Compound & Space group & Case & Functional & Result & observed \\
\hline
Th$_{3}$FePt$_{2}$Pb$_{3}$ & P$\bar{6}$ & - & SevenNet-0 (machine-learned potential) & V/N 24.0 A^3/atom & - \\
bcc V & - & (110) surface plane, 8.4 Å thick film & GGA-PBEsol & work function φ 4.90 eV & V (Im-3m): work function 4.3 eV \\
RuNiGe$_{2}$ & P4/mmm & - & GGA-PBEsol & mean density of states in a window of roughly ±0.2 eV centred on E$_{F}$ 0.498 states/eV per atom & - \\
orthorhombic MgGeN$_{2}$ & Pna2$_{1}$ & (100) surface plane, 13.7 Å thick film & HSE06@PBE & computed energy band gap 2.77 eV & MgGeN2 (Pna21): band gap 4.28 eV (film, optical transmittance) \\